With r²SCAN, we obtain for TiV3In2C2 (P3m1) a lattice constant a of 3.026 Å, a lattice constant c of 13.74 Å, a density of 6.926 g/cm³ and a mean distance to the nearest neighbour of 2.264 Å. With r²SCAN, we obtain for Ba3Sc2HfO9 (P-3m1) ((0001) biaxial strain, ε = +1%) a lattice constant a of 5.969 Å, a lattice constant c of 7.192 Å, a density of 6.169 g/cm³, a mean distance to the nearest neighbour of 2.255 Å, a shortest distance from Sc to its first shell of neighbours of 2.102 Å and a longest distance from Sc to its first shell of neighbours of 2.122 Å. Calculations on La4Ni3PtO10 (P-1) ((001) biaxial strain, ε = -3%) with HSE yield a lattice constant a of 5.415 Å, a lattice constant b of 5.445 Å, a lattice constant c of 7.861 Å, a density of 7.862 g/cm³, a mean distance to the nearest neighbour of 2.035 Å and a shortest distance from Ni to its first shell of neighbours of 1.828 Å. Calculations on C6H8I4Hg2N2 (P-1) (P = 4 GPa) with r2SCAN+D3(BJ) yield a lattice constant a of 4.126 Å, a lattice constant b of 7.684 Å, a lattice constant c of 10.52 Å, a density of 5.291 g/cm³, a mean distance to the nearest neighbour of 1.563 Å and a shortest distance from C to its first shell of neighbours of 1.083 Å. Calculations on Fe2Co7Pt3 (Cm) ((001) biaxial strain, ε = -2%) with GGA-PBEsol yield a lattice constant a of 12.94 Å, a lattice constant b of 2.564 Å, a lattice constant c of 8.416 Å, a density of 13.20 g/cm³, a mean distance to the nearest neighbour of 2.417 Å and a shortest distance from Co to its first shell of neighbours of 2.357 Å. With r²SCAN, we obtain for BaSnCuSe3 (P21/m) ((010) biaxial strain, ε = -1%) a lattice constant a of 8.820 Å, a lattice constant b of 4.221 Å, a lattice constant c of 8.984 Å, a density of 5.744 g/cm³, a mean distance to the nearest neighbour of 2.704 Å and a shortest distance from Se to its first shell of neighbours of 2.415 Å. With r2SCAN+D3(BJ), we obtain for C28H16S2 (P21/c) a lattice constant a of 12.30 Å, a lattice constant b of 4.671 Å, a lattice constant c of 16.90 Å, a density of 1.523 g/cm³, a mean distance to the nearest neighbour of 1.192 Å and a β of the conventional cell of 110.8 °. Experiment gives C28H16S2 (P21/c) a = 12.339, b = 4.748, c = 16.949 Å (single crystal, 113 K, single-crystal X-ray diffraction, on the paper's own axes). Calculations on Pt10CdIn (Cmmm) ((001) biaxial strain, ε = +1.6%) with r²SCAN yield a lattice constant a of 4.079 Å, a lattice constant b of 12.24 Å, a lattice constant c of 7.707 Å, a density of 18.80 g/cm³, a mean distance to the nearest neighbour of 2.783 Å and a shortest distance from In to its first shell of neighbours of 2.802 Å. With r²SCAN, we obtain for Rb4PtAs2 (R-3m) (P = 1.5 GPa) a lattice constant a of 5.721 Å, a lattice constant c of 27.48 Å, a density of 4.393 g/cm³, a mean distance to the nearest neighbour of 2.963 Å, a shortest distance from Pt to its first shell of neighbours of 2.333 Å and a longest distance from Pt to its first shell of neighbours of 2.333 Å. With r²SCAN, we obtain for Zr2PdSi2 (Immm) a lattice constant a of 3.810 Å, a lattice constant b of 5.407 Å, a lattice constant c of 8.248 Å, a density of 6.743 g/cm³, a mean distance to the nearest neighbour of 2.557 Å and a shortest distance from Pd to its first shell of neighbours of 2.436 Å. With r²SCAN, we obtain for NbRuGe (P-6m2) a lattice constant a of 4.271 Å, a lattice constant c of 2.914 Å, a density of 9.614 g/cm³ and a mean distance to the nearest neighbour of 2.599 Å. With HSE, we obtain for SnPtS4 (P-4m2) (+1% axial strain in the [001] direction) a lattice constant a of 7.198 Å, a lattice constant c of 10.19 Å, a density of 5.562 g/cm³, a mean distance to the nearest neighbour of 2.435 Å, a shortest distance from Pt to its first shell of neighbours of 2.372 Å and a longest distance from Pt to its first shell of neighbours of 2.389 Å.